DFT results

orthorhombic Cs₂PtF₂Br₂ (Pmm2, No. 25); DFT-r2SCAN; static ε_r: 6
rhombohedral ScTl₂InCl₆ (R3, No. 146), under uniaxial strain of -3% in the [11̄00] direction; LC-ωPBE; calculated E_g (direct): 8.477 eV
monoclinic ordered NbW₀.₅Mo₀.₅ (C2/m, No. 12); DFT-r2SCAN; electrical resistivity at 300 K: 5 micro-ohm cm
tetragonal SrAlAgSn₂ (I4̄m2, No. 119); MS0; density of states within about 0.2 eV of the Fermi energy: 0.343 states/eV per atom
monoclinic Sr₂Hf₂ZrO₈ (C2/m, No. 12); DFT-PBEsol; heat of formation: -3.4 eV per atom
hexagonal Ba₂Zn₂SiIn (P6̄m2, No. 187); LAK; calculated E_g: 0.0 eV
Cu5Pb (R32); DFT-r2SCAN; volume per atom: 14 Å^3/atom
tetragonal CsCa₄P₂As (P4/mmm, No. 123); MACE-MPA-0 (machine-learned potential); heat of formation: -0.9 eV per atom
CuAl2AsS2 (I-4m2); N12; heat of formation: -0.6 eV per atom
orthorhombic MoIr₅ (Cmmm, No. 65), at 16 GPa; PET-OMat-S (machine-learned potential); volume per atom: 14 Å^3/atom
tetragonal TiCu₂Ag (P4mm, No. 99); TM; density of states within about 0.2 eV of the Fermi energy: 0.812 states/eV per atom; Fermi-surface average of v_F: 3.610 10⁵ m/s
tetragonal NaCdPS₄ (I4̄, No. 82); DFT-r2SCAN; frequency of the lowest Γ-point optical mode (negative values denote imaginary frequencies): 34.70 cm-1; average high-frequency dielectric constant: 3.959; zero-frequency electronic refractive index (directional average): 1.990; refractive index difference n_e − n_o: -0.012
tetragonal CaTi₂Ir₂ (I4/mmm, No. 139), at 7.5 GPa; DFT-HSE06; density of states within about 0.2 eV of the Fermi energy: 0.553 states/eV per atom
triclinic Mo₈CuAg (P1̄, No. 2); DFT-PBEsol; volume per atom: 15 Å^3/atom
monoclinic AgBiO₂ (C2/m, No. 12); DFT-r2SCAN; average high-frequency dielectric constant: 5.553; zero-frequency electronic refractive index (directional average): 2.356
Ba2TlSbO6 (I4/m); DFT-HSE06 (remark: without LO-TO splitting); highest-frequency Γ mode without LO–TO splitting: 727 cm-1
orthorhombic Y₂CoRu₃P₄ (C222, No. 21); PET-OMat-S (machine-learned potential); volume per atom: 15 Å^3/atom
B20 PtAl (P2₁3, No. 198); DFT-PBEsol; electrical resistivity at 300 K: 24 micro-ohm cm [experiment: resistivity 51 μΩ cm (cubic chiral B20 (FeSi type), single crystal, 300 K, electrical transport)]
orthorhombic ordered In₀.₈Al₀.₂P (Imm2, No. 44); DFT-PBEsol; polycrystalline longitudinal sound velocity: 5.156 km s⁻¹; polycrystalline transverse sound velocity: 2.808 km s⁻¹; Debye characteristic temperature from elastic data: 322.1 K
tetragonal TiRh₄Al₃ (I4/mmm, No. 139); DFT-PBEsol; bulk elastic modulus: 213 GPa
orthorhombic Mg₂Pd₂Zn (Immm, No. 71); DFT-HSE06; Debye characteristic temperature from elastic data: 282.3 K
WV4C5 (P-6m2), on the lattice of WMo4C5; HISS; net magnetic moment μ: 0.4 μ_B/atom
trigonal Co₂AgGa₂ (P3̄m1, No. 164); DFT (LDA); density of states within about 0.2 eV of the Fermi energy: 0.777 states/eV per atom; highest spin magnetic moment among all atomic sites: 0.000 μ_B
orthorhombic Rb₃NaH₄Po₄ (Imm2, No. 44); PET-MAD-S 1.6 (machine-learned potential); heat of formation: -0.6 eV per atom